DFT results

orthorhombic LaYO₃ (Pnma) (biaxial ε∥ = -2.4%, (001) plane) was studied in DFT-r2SCAN, where its theoretical smallest direct gap equals 4.950 eV.
Within DD-r2SCANH, RaCaSe₂ (R3̄m) is found to have a theoretical smallest direct gap of 3.987 eV.
Within DFT-HSE06, SrAl₂S₄ (I422) (cell parameters taken from BaAl₂S₄) is found to have a theoretical smallest direct gap of 4.810 eV.
GaNbO₄ (F4̄3m) (cell parameters taken from AlNbO₄) was studied in DD-RSH-CAM, where its theoretical smallest direct gap equals 9.478 eV.
Li₅PS (P4/mmm) was studied in GW (G0W0@r2SCAN), where its theoretical smallest direct gap equals 3.432 eV.
Within DFT-r2SCAN, SrO2 (Cmcm) is found to have a theoretical smallest direct gap of 3.394 eV.
Within optPBE-vdW, PdGeS4 (P2/m) is found to have a theoretical smallest direct gap of 0.769 eV.
Within DFT-HSE06, KF₂H (P6₃/mmc) is found to have a theoretical smallest direct gap of 8.762 eV.
In₂AlP₂As (P3m1) (biaxial ε∥ = +1%, (0001) plane) was studied in DFT-PBEsol, where its theoretical smallest direct gap equals 0.867 eV.
Within PBE0, beta-SeO₂ (Pmc2₁) (biaxial ε∥ = +1.6%, (001) plane) is found to have a theoretical smallest direct gap of 5.951 eV.
CaIn₂PbBr₆ (R3) was studied in r2SCAN+SOC, where its theoretical smallest direct gap equals 2.792 eV.
Within DFT (LDA), CuGaCl₄ (I4̄) (biaxial ε∥ = +1%, (001) plane) is found to have a theoretical smallest direct gap of 2.002 eV.
Within DFT-HSE06, In₂GaAlSb₄ (P4̄m2) is found to have a theoretical smallest direct gap of 0.768 eV.
scheelite-type HfGeO₄ was studied in DFT-HSE06, where its theoretical smallest direct gap equals 6.361 eV.
RbAgO₂ (Pmmm) (cell parameters taken from KAgO₂) was studied in r2SCAN0, where its theoretical smallest direct gap equals 3.954 eV.
In the lab, unstrained Bi2Se2Te (alloy, R-3m) shows a band gap of 0.25 eV (ARPES at 10-80 K). Within DFT (LDA), skippenite (Bi2Se2Te) (R-3m) (+1.5% biaxial strain in the (0001) plane, other dimensions held) is found to have a theoretical smallest direct gap of 0.397 eV.
Within DFT-HSE06, SrBi₂S₄ (Cmcm) is found to have a theoretical smallest direct gap of 1.575 eV.
Within DFT-HSE06, Sn2Ge3S2Te3 (Cm) (-1% uniaxial strain along [100]) is found to have a theoretical smallest direct gap of 0.790 eV, an energy relative to the unstrained cell of 0.223 meV/atom and a uniaxial stress, positive in tension of -0.281 GPa.
Experimentally, Zn2GeO4 (R-3) has a band gap of 4.68 eV. Zn₂GeO₄ (I4̄2m) was studied in DFT-HSE06, where its theoretical smallest direct gap equals 3.982 eV.
Within CAM-B3LYP, TiSnPtS₆ (P3m1) (+5.4% [11̄00]/[112̄0] shear strain) is found to have a theoretical smallest direct gap of 3.641 eV.
Within DD-r2SCANH, AgHg₂AlS₄ (I4̄2m) is found to have a theoretical smallest direct gap of 1.757 eV.
SiAsH (P3m1) (on the lattice of SiPH) was studied in HSE06+D3(BJ), where its theoretical smallest direct gap equals 4.148 eV.
GaAlAsSb (Pmm2) (under an applied pressure of 3 GPa) was studied in DFT-HSE06, where its theoretical smallest direct gap equals 1.109 eV.
YSc₄GaN₆ (P3̄m1) (cell parameters taken from YSc₄InN₆) was studied in DFT-HSE06, where its theoretical smallest direct gap equals 2.245 eV.